## monoclinic NiPtAg₂O₄ [P2/m], +1.5% axial strain in the [010] direction
r2SCAN meta-GGA results
energy difference ΔE with respect to the unstrained lattice: 1.935 meV/atom
σ_uniaxial (tensile > 0): 3.204 GPa

## monoclinic CaC₂-III
HSE06 hybrid DFT results
theoretical direct band gap: 4.077 eV

## Zr3Sn [Cmcm]
r2SCAN meta-GGA results
average DOS within approximately ±0.2 eV of the Fermi level: 0.710 states/eV per atom

## trigonal PbRuTeO₆ [P312], ε_biax = +1% in the (0001) plane
HSE06 hybrid DFT results
average volume per atom: 14.4 Å³ per atom

## monoclinic PbCl₂ [P2₁/m], ε_biax = +0.5% in the (100) plane
HSE06 hybrid DFT results
theoretical direct band gap: 4.718 eV
energy difference ΔE with respect to the unstrained lattice: 0.146 meV/atom
direction-averaged in-plane stress σ_ip (positive for tension): 0.146 GPa
experiment: unstrained PbCl2 (orthorhombic, Pnma): band gap 4.88 eV (298 K)

## rhombohedral BaSrSe₂O₆ [R3̄], +1.5% axial strain along [11̄00] at fixed cross-section
r2SCANh results
theoretical electronic band gap: 5.49 eV

## cubic Mg₄LaY [F4̄3m]
PET-OMAD-S (machine-learned potential) results
softest optical mode frequency at q = 0 (negative if unstable): 70.27 cm^-1

## tetragonal Ba₂ScAuO₄ [P4/mmm], using the Ba₂ScAgO₄ cell parameters
DFT-LDA results
softest optical mode frequency at q = 0 (negative if unstable): 71.02 cm^-1
mean high-frequency relative permittivity: 5.018
directionally averaged long-wavelength refractive index: 2.240
optical anisotropy Δn (n_e − n_o): 0.155

## tetragonal BaAlAu₂Ga [I4̄m2], using the BaMgAu₂Ga cell parameters
DFT (PBEsol) results
ρ_0λ along c: 22.08 10⁻¹⁶ Ω m²

## trigonal YAlP₂ [P3m1]
DFT (PBEsol) results
stiffness matrix element C44: -3.88 GPa

## orthorhombic Rb₂K₂SeS [Pmn2₁], ε_biax = -0.5% in the (010) plane
DFT (PBEsol) results
remark: without LO-TO splitting
maximum zone-center phonon frequency (no LO-TO splitting): 187 cm^-1

## rhombohedral CaLa₂ZrO₆ [R3], using the SrLa₂ZrO₆ cell parameters
r2SCAN meta-GGA results
remark: without LO-TO splitting
maximum zone-center phonon frequency (no LO-TO splitting): 601 cm^-1

## hexagonal SrZn₅ [P6/mmm]
PET-OMat-S (machine-learned potential) results
remark: without LO-TO splitting
maximum zone-center phonon frequency (no LO-TO splitting): 192 cm^-1

## rhombohedral MgHg₂ZnS₄ [R3m]
PBEsol+D3(BJ) results
average volume per atom: 22.7 Å³ per atom

## D022 TaAl₃ [I4/mmm], ε_biax = -1% in the (001) plane
DFT (PBEsol) results
average volume per atom: 15.3 Å³ per atom
experiment: unstrained TaAl3 (I4/mmm): volume 15.75 Å³/atom (293 K, diffraction)

## tetragonal Rb₂SrCdAs₂ [P4̄m2]
r2SCAN meta-GGA results
average electron effective mass: 0.14 m_0

## orthorhombic Sc₃TiN₄ [Cmmm]
MACE-MPA-0 (machine-learned potential) results
incompressibility: 219 GPa

## monoclinic In₃Ga₃SSe₅ [Cm], ε_biax = +0.5% in the (001) plane
r2SCAN+D3(BJ) results
average volume per atom: 26.9 Å³ per atom

## trigonal Ta₂Si₃C₅ [P3m1], -1.5% axial strain in the [0001] direction
DFT (PBEsol) results
average volume per atom: 11.7 Å³ per atom

## trigonal TiMo₃S₆Te₂ [P3m1]
rev-vdW-DF2 results
remark: doubtful: it includes the strain energy of another functional's geometry
formation energy: -0.86 eV/atom

## trigonal Zn₂Hg₂SeTe₃ [P3m1], ε_biax = -2.4% in the (101̄0) plane
DFT (PBEsol) results
softest optical mode frequency at q = 0 (negative if unstable): 16.95 cm^-1

## monoclinic InGaY₄Sb₆ [Cm]
r2SCAN meta-GGA results
average volume per atom: 35.1 Å³ per atom

## orthorhombic ZnCdTe₂ [Pmc2₁]
LDA+U results
remark: doubtful
ε_s: 11.0

## rhombohedral La₂Rh₃Ni [R3̄m]
r2SCAN meta-GGA results
cell parameter a: 5.474 Å
unit-cell parameter c: 12.50 Å
density ρ: 9.910 g/cm^3
mean nearest-neighbour distance: 2.748 Å